Q: What does hybrid DFT (HSE06) give for Cs3SO4Br in P-43m?
A: The calculated lowest direct band-gap energy E_dir is 4.919 eV.

Task: estimate the hybrid DFT (HSE06) result for Pb2AgCuS2F2 in P-4m2.
Answer: calculated lowest direct band-gap energy E_dir 2.606 eV and median of the optical transition energies 5.771 eV

Q: What does evGW@r²SCAN give for α-cristobalite GeO2 in P4_12_12?
A: The calculated lowest direct band-gap energy E_dir is 7.588 eV.
As measured, GeO2 (rutile, P42/mnm) has a band gap of 4.68 eV (10 K, optical absorption).

Q: What does r²SCAN0 give for Mg3Al2S6 in R3?
A: The calculated lowest direct band-gap energy E_dir is 5.234 eV.

Q: What does hybrid DFT (HSE06) give for Al2Se3 in I4_1md?
A: The calculated lowest direct band-gap energy E_dir is 3.554 eV, the polycrystalline shear modulus in the Voigt-Reuss-Hill approximation is 17.30 GPa, the VRH-averaged elastic modulus E is 42.92 GPa, the single-crystal elastic constant C11 is 70.51 GPa, the single-crystal elastic constant C12 is 11.80 GPa and the single-crystal elastic constant C13 is 10.65 GPa.
In experiments on Al2Se3 (wurtzite, P63mc), the band gap is 3.1 eV (298 K).

Q: What does GW (G0W0 from PBEsol) give for C14H8S2 in P2_1/c?
A: The calculated lowest direct band-gap energy E_dir is 4.275 eV.
In experiments on C14H8S2 (P21/c), the optical gap is 3.25 eV (powder, absorption edge in diffuse reflectance).

Q: What does DFT (r2SCAN) give for MgZn4SSe4 in R3m (+1.5% biaxial strain in the (10-10) plane)?
A: The calculated lowest direct band-gap energy E_dir is 1.867 eV.

Q: What does DFT (r2SCAN) give for Pb5S2SeTe2 in I4mm (at 6 GPa) (remark: doubtful: the gap is so narrow that the bands may be crossed or inverted)?
A: The calculated lowest direct band-gap energy E_dir is 0.175 eV.

Task: estimate the DFT (PBEsol) result for InSbSe3 in Cc.
Answer: calculated lowest direct band-gap energy E_dir 1.033 eV
Experimentally, InSbSe3 (Pnma) has a band gap of 0.92 eV (optical measurement).

Q: What does DFT-LDA give for C2H12N12O4 in C2/c?
A: The calculated lowest direct band-gap energy E_dir is 1.871 eV.

Q: What does GW (G0W0 from PBEsol) give for Mg2Si in Fm-3m?
A: The calculated lowest direct band-gap energy E_dir is 2.402 eV.
In experiments on it, the smallest direct gap is 2.17 eV.

Q: What does B3LYP give for BaSnF6 in Fm-3m?
A: The calculated lowest direct band-gap energy E_dir is 8.284 eV.

Q: What does N12 give for Cu2ZnGa2S5 in Cm (+2.4% biaxial strain in the (010) plane)?
A: The calculated lowest direct band-gap energy E_dir is 0.612 eV.

Task: estimate the hybrid DFT (HSE06) result for AgCd2AlSe4 in Cm (+3% uniaxial strain along [100], other dimensions held).
Answer: calculated lowest direct band-gap energy E_dir 1.100 eV, ΔE vs. the undeformed cell 5.383 meV per atom and longitudinal stress in uniaxial tension (+) or compression (−) 2.216 GPa

Q: What does HSE06+D3 give for C4H9PO4Se in Pc (at 2 GPa)?
A: The calculated lowest direct band-gap energy E_dir is 4.777 eV.

Task: estimate the hybrid DFT (HSE06) result for In7GaP2As6 in Pmm2.
Answer: calculated lowest direct band-gap energy E_dir 0.639 eV